Computed values

Task: estimate the MACE-MPA-0 (machine-learned potential) result for rhombohedral V2Hf2N3 (R3m, #160).
Answer: VRH shear modulus G 95.50 GPa, Hill Young's modulus E_H 251.6 GPa, elastic constant C11 390.4 GPa, elastic constant C12 153.1 GPa, elastic constant C13 159.2 GPa and elastic constant C33 346.0 GPa

Q: What does LDA give for cubic ordered AcZn0.5Hg0.5 (Fm-3m, #225)?
A: The density of states within about 0.2 eV of the Fermi energy is 0.984 states/eV per atom.

Task: estimate the LDA result for Ag4Cu3Al (Pmm2) (+3% biaxial strain in the (100) plane).
Answer: density of states within about 0.2 eV of the Fermi energy 0.319 states/eV per atom, strain-induced change in total energy 14.79 meV atom⁻¹ and average in-plane stress (tensile positive) 5.460 GPa

Task: estimate the SevenNet-0 (machine-learned potential) result for skutterudite FeSb3.
Answer: VRH shear modulus G 19.75 GPa, Hill Young's modulus E_H 54.68 GPa, elastic constant C11 125.1 GPa, elastic constant C12 55.96 GPa, elastic constant C44 13.32 GPa and ν_VRH 0.385

Task: estimate the PBE result for PdSn4 (Ccce).
Answer: mean atomic volume 24.9 A^3/atom
In the lab, it shows a volume of 23.55 Å³/atom (diffraction).

Q: What does LDA give for scheelite-type ReAgO4 (remark: doubtful: it includes the strain energy of another functional's geometry)?
A: The heat of formation is -1.44 eV atom⁻¹.
As measured, ReAgO4 (I41/a) has a formation enthalpy of -736.38 kJ/mol.

Q: What does PBE+D3(BJ) give for monoclinic CdCaBr4 (P2/m, #10) (-1.5% uniaxial strain along [001])?
A: The strain-induced change in total energy is 0.685 meV atom⁻¹ and the longitudinal stress in uniaxial tension (+) or compression (−) is -0.480 GPa.

Q: What does r2SCAN+rVV10 give for rhombohedral ordered Mg0.5Zn0.5O (R-3m, #166)?
A: The mean atomic volume is 9.4 A^3/atom.

Task: estimate the PBEsol result for orthorhombic ordered Ta0.5Nb0.5P (Pmm2, #25).
Answer: mean atomic volume 15.5 A^3/atom

Q: What does PBEsol give for hexagonal Ir6ZrGe3Si3 (P-6m2, #187)?
A: The density of states within about 0.4 eV of the Fermi energy is 0.274 states/eV per atom.

Q: What does LDA give for trigonal GePbCSn (P3m1, #156)?
A: The density of states within about 0.2 eV of the Fermi energy is 0.551 states/eV per atom and the ⟨v_F⟩ is 6.082 10⁵ m/s.

Q: What does PBE give for tetragonal ordered AlP0.2As0.8 (I-4, #82) (-4.5% biaxial strain in the (001) plane, other dimensions held) (remark: without LO-TO splitting)?
A: The ω_max(Γ) is 454 1/cm.

Task: estimate the PET-OMAD-S+D3(BJ) (machine-learned potential) result for rhombohedral ordered In0.5AlGa0.5O3 (R3, #146) (+1% biaxial strain in the (0001) plane).
Answer: mean atomic volume 9.7 A^3/atom

Task: estimate the PBE+D4 result for In3AlGaAs5 (Cm) (remark: doubtful: it includes the strain energy of another functional's geometry).
Answer: heat of formation -0.22 eV atom⁻¹

Task: estimate the PBEsol result for trigonal Al4In2NSb5 (P3m1, #156) (at 1.5 GPa).
Answer: mean atomic volume 26.9 A^3/atom

Task: estimate the PBEsol+D3(BJ) result for orthorhombic MgSeO4 (Cmcm, #63) (+3% biaxial strain in the (001) plane, other dimensions held).
Answer: strain-induced change in total energy 12.41 meV atom⁻¹ and average in-plane stress (tensile positive) 5.291 GPa